First-principles data

[MACE-MPA-0 (machine-learned potential)] SiGe (#26): volume = 22 Å³ per atom
[MACE-MPA-0 (machine-learned potential)] Ga6Ir6Mg (#191): volume = 16 Å³ per atom
[r2SCAN] GaAlSbAs (#8) (remark: doubtful: the gap is so narrow that the bands may be inverted): mean electron mass = 0.07 electron masses
[LDA] CdSiN2 (#160): volume = 12 Å³ per atom
[PBE] SnGeO4 (#65), biaxially strained by +2% in the (001) plane: lattice constant a = 6.658 Å, lattice constant b = 6.778 Å, lattice constant c = 3.048 Å, density = 6.165 g/cm³, mean distance to the nearest neighbour = 1.972 Å, shortest distance from O to its first shell of neighbours = 1.955 Å
[PBEsol] TiWO4 (#65), under uniaxial strain of +1% in the [010] direction: volume = 11 Å³ per atom
[PBE+D3(BJ)] LaYTe6 (Amm2): volume = 30 Å³ per atom
[PBE+U] PbCu4MnGd (#62): volume = 17 Å³ per atom
[PBE+rVV10L] columbium carbide (#187): volume = 12 Å³ per atom [measured: NbC (Fm-3m): volume = 11.16 Å³/atom (diffraction)]
[r2SCAN] TiRuCN (#186): volume = 11 Å³ per atom
[PBEsol] KIn2Ga (F-43m): energy of formation = 0.0 eV per atom
[Stillinger-Weber (force field)] Cd2STe (#156), biaxially strained by +4.5% in the (0001) plane: lowest optical phonon at the zone centre (negative if imaginary) = 70.51 cm⁻¹
[SevenNet-l3i5 (machine-learned potential)] Ru4SiGe3 (#146): lowest optical phonon at the zone centre (negative if imaginary) = 93.10 cm⁻¹
[PBEsol] Ga2InAs3 (#119): lowest optical phonon at the zone centre (negative if imaginary) = 54.14 cm⁻¹
[LDA] Cd5S3Se2 (#160): energy of formation = -0.6 eV per atom
[SevenNet-0 (machine-learned potential)] Co4TaNb (#216) (remark: without LO-TO splitting): top optical phonon = 304 cm⁻¹
[HSE06@PBE] WSeTe, two-dimensional (2D) nanosheet, +2.25% uniaxial strain along the shortest lattice vector: theoretical band gap = 1.8 eV
[PET-OMAD-S (machine-learned potential)] klockmannite cupric selenide (#194), under uniaxial strain of +2% in the [0001] direction: energy relative to the unstrained cell = 2.964 meV/atom, uniaxial stress, positive in tension = 2.411 GPa
[MS2] copper dibromide, two-dimensional (2D) nanosheet: density of states within about 0.2 eV of the Fermi level = 1.066 states/eV per atom, spin polarisation near the Fermi level = -99.97 %, largest spin moment on one atom = 0.519 μB
[Stillinger-Weber (force field)] ZnHg2S2Se (#156), under uniaxial strain of -1% in the [1-100] direction: energy relative to the unstrained cell = 0.527 meV/atom, uniaxial stress, positive in tension = -0.681 GPa
[SevenNet-0 (machine-learned potential)] In7P5As2 (#160), biaxially strained by +1.5% in the (0001) plane: energy relative to the unstrained cell = 3.850 meV/atom, mean in-plane stress, positive in tension = 1.410 GPa
[PBE] VGe2Sb (R3m), +0.8% biaxial strain in the (0001) plane: density of states within about 0.2 eV of the Fermi level = 0.756 states/eV per atom, mean Fermi velocity = 2.473 10⁵ m/s
[PBEsol] Ti2ZrHfO8 (#35), under uniaxial strain of +1% in the [100] direction: lowest optical phonon at the zone centre (negative if imaginary) = -65.80 cm⁻¹
[PBE+D3(BJ)] Mo3NbS8 (#6): energy of formation = -0.9 eV per atom